monoclinic PdPt2IrSi4 [Pm], -1% biaxial strain in the (001) plane / PBE / electronic density of states near the Fermi level (within about 0.2 eV): 0.246 states/eV per atom / strain energy: 2.785 meV/atom / mean in-plane stress (negative in compression): -3.018 GPa
trigonal Pt4SSe3Te4 [P3m1], -1% uniaxial strain along [0001] / PBE+D3(BJ) / electronic density of states near the Fermi level (within about 0.4 eV): 0.344 states/eV per atom
rhombohedral GeBi2Te4 [R3m] / HSEsol (remark: doubtful: the step to a band edge, which was taken from another method's bands, may not hold here) / calculated band gap: 0.5 eV; vs measured: GeBi2Te4 (R-3m): band gap = 0.18 eV
trigonal Cr2Ti4CN [P-3m1] / optB88-vdW (remark: doubtful: it includes the strain energy of another functional's geometry) / formation enthalpy: -0.6 eV atom⁻¹
orthorhombic Nb2Ta2HfC5 [Imm2], +3% biaxial strain in the (001) plane / PBE / first-shell Hf bond distance (max.): 2.318 Å / (001) out-of-plane strain: -1.659 %
8H-SiC [P63mc], +0.75% uniaxial strain along [11-20] / Tersoff (force field) / cell volume per atom: 10 A^3/atom; vs measured: unstrained SiC (8-layer polytype, P63mc): volume = 10.34 Å³/atom (diffraction)
cubic HfB [Fm-3m], on the lattice of HfC / PBE (remark: without LO-TO splitting) / maximum zone-center phonon frequency (no LO-TO splitting): 538 cm^-1
trigonal CGeSi6 [P3m1] / GFN1-xTB (tight binding) / cell volume per atom: 20 A^3/atom
orthorhombic Ni6FeMn [Cmmm] / MACE-MPA-0 (machine-learned potential) / VRH shear modulus G: 99.54 GPa / VRH-averaged elastic modulus E: 256.1 GPa
tetragonal NbWSi4 [P4/mmm] / PBEsol / theoretical density: 7.741 g cm⁻³ / mean distance to the closest neighbouring atom: 2.637 Å / cell parameter a: 3.226 Å / lattice parameter c: 8.020 Å / avg. NN distance at the Nb site (10 neighbors): 2.668 Å
Sr3GaNbO7 [I4mm], +1% biaxial strain in the (001) plane / PBEsol / strain energy: 1.961 meV/atom / mean in-plane stress (negative in compression): 2.466 GPa
NaLaSn2O6 [Fm-3m], at 2.5 GPa / r2SCAN / cell volume per atom: 13 A^3/atom
hexagonal MoP [P-6m2], +2% biaxial strain in the (10-10) plane, other dimensions held / PBE / electronic density of states near the Fermi level (within about 0.2 eV): 0.423 states/eV per atom / mean magnitude of the group velocity on the Fermi surface: 5.795 10⁵ m/s / strain energy: 18.86 meV/atom / mean in-plane stress (negative in compression): 10.18 GPa
rhombohedral GaZnPtCa [R3m], on the lattice of SrPtZnGa / PBE / electronic density of states near the Fermi level (within about 0.2 eV): 0.505 states/eV per atom / mean magnitude of the group velocity on the Fermi surface: 5.688 10⁵ m/s
ZnWO4 [F-43m] / PBEsol / cell volume per atom: 26 A^3/atom; vs measured: ZnWO4 (P2/c): volume = 11.03 Å³/atom (diffraction)
rhombohedral AlAg [R-3m] / PBEsol / cell parameter a: 2.920 Å / lattice parameter c: 13.17 Å / theoretical density: 6.907 g cm⁻³ / mean distance to the closest neighbouring atom: 2.768 Å
T2-V5B2Si, +2.4% uniaxial strain along [100], other dimensions held / optB88-vdW / electronic density of states near the Fermi level (within about 0.4 eV): 0.519 states/eV per atom
hexagonal SnTlPb2Ti12 [P-6m2] / r2SCAN / formation enthalpy: -0.2 eV atom⁻¹
monoclinic SnNa4O3 [Cc], -2.4% biaxial strain in the (100) plane / MACE-MPA-0+D3(BJ) (machine-learned potential) / cell volume per atom: 16 A^3/atom
alpha-Si3N4 [P31c] / vdW-DF-C09 / calculated band gap: 4.5 eV; vs measured: optical gap = 5.6 eV (powder, diffuse reflectance edge)
tetragonal NiCoMoSi6 [I4mm] / SevenNet-l3i5 (machine-learned potential) / B_0: 171 GPa
NaLiTe2 [P63/mmc], +1.5% biaxial strain in the (0001) plane / PBEsol / strain energy: 1.980 meV/atom / mean in-plane stress (negative in compression): 0.792 GPa
rhombohedral AgLi3F4 [R-3m] / PBEsol / calculated band gap: 2.2 eV
hexagonal TiN [P63/mmc] / PET-OMAD-S (machine-learned potential) / cell volume per atom: 9 A^3/atom; vs measured: TiN (Fm-3m): volume = 9.51 Å³/atom (diffraction)
tetragonal Ni9Pt2Fe [P4/mmm], -1% uniaxial strain along [001] / LDA / calculated band gap: 0.0 eV
Sr2TiRuO6 [P4/mmm] / PBE / cell volume per atom: 12 A^3/atom
rhombohedral InCuNCl [R3m] / PBE+D3(BJ) / cell parameter a: 3.474 Å / lattice parameter c: 17.72 Å / theoretical density: 6.129 g cm⁻³ / mean distance to the closest neighbouring atom: 2.319 Å
orthorhombic Ni3Nb [Pmmn], +1.2% biaxial strain in the (010) plane / PET-MAD-S 1.6 (machine-learned potential) / cell volume per atom: 12 A^3/atom; vs measured: unstrained Ni3Nb (Pmmn): volume = 12.44 Å³/atom (diffraction)
hexagonal NiCsI3 [P63/mmc] / LDA / electron band mass: 1.41 mₑ
hexagonal WVS2Se2 [P-6m2] / PBE+D3(BJ) / cell volume per atom: 18 A^3/atom
rhombohedral Ga5P4As [R3m], at 0.5 GPa / PBEsol / cell volume per atom: 21 A^3/atom
HfSnGe2O8 [Cmmm] / PBEsol / cell volume per atom: 11 A^3/atom